Q: What does DD-RSH-CAM give for Pt_Ge in α-cristobalite germanium oxide in P4_12_12 (site fraction 1/8) (remark: doubtful)?
A: The calculated widest gap near the Fermi level is 4.699 eV.
Measurements on undoped GeO2 (rutile, P42/mnm) find a band gap of 4.68 eV (10 K, optical absorption).

Q: What does BEEF-vdW give for a (110) film of W3GeSi5 (about 9 Å thick)?
A: The work function is 4.61 eV.

Q: What does r2SCAN+rVV10 give for Pt_Ni (12-fold site) in tetragonal GeNi4Si in P4mm (site fraction 1/16) (remark: doubtful: it includes the strain energy of another functional's geometry)?
A: The substitution energy is 0.29 eV.

Task: estimate the DFT-PBEsol result for tetragonal Mo2RuV3 in P4/mmm.
Answer: lowest optical phonon at the zone centre (negative if imaginary) 100.0 cm⁻¹

Task: estimate the HSEsol result for orthorhombic IrNb in Pmma.
Answer: density of states within about 0.4 eV of the Fermi level 0.665 states/eV per atom

Q: What does r2SCAN+rVV10 give for a (111)-oriented cubic Br6Rb2Zr surface in Fm-3m (6.1 Å thick layer)?
A: The surface energy is 0.14 J/m².

Q: What does DFT-HSE06 give for monoclinic La3Pt2Zn4 in C2/m?
A: The density of states within about 0.4 eV of the Fermi level is 0.605 states/eV per atom.

Task: estimate the SOGGA result for Sc3BiSbTe in C2 (remark: doubtful: it includes the strain energy of another functional's geometry).
Answer: energy of mixing from Sc3Sb2Te and Sc3Bi2Te in the C2/c structure 0.127 meV/atom

Q: What does DFT-HSE06 give for Cd substituting for Pd in PdAl2 in Fm-3m (1 in 16) (remark: doubtful)?
A: The density of states within about 0.4 eV of the Fermi level is 0.271 states/eV per atom.

Q: What does PET-OMat-S (machine-learned potential) give for the (11-20) surface of Mn4GaC2As in P-6m2 (7.3 Å film)?
A: The surface energy is 1.63 J/m².

Task: estimate the revTPSS result for a neutral Ce vacancy in CeMo2CSi2 in P4/mmm (24-atom cell, from the pure elements) (remark: doubtful: it includes the strain energy of another functional's geometry).
Answer: defect formation energy 5.50 eV

Q: What does DFT-HSE06 give for neutral Bi_W in tetragonal Bi2WO6 (BWO) in P4_2/mnm (periodic cell with 36 atoms)?
A: The calculated widest gap near the Fermi level is 1.284 eV and the calculated gap between filled and empty levels is 0.000 eV.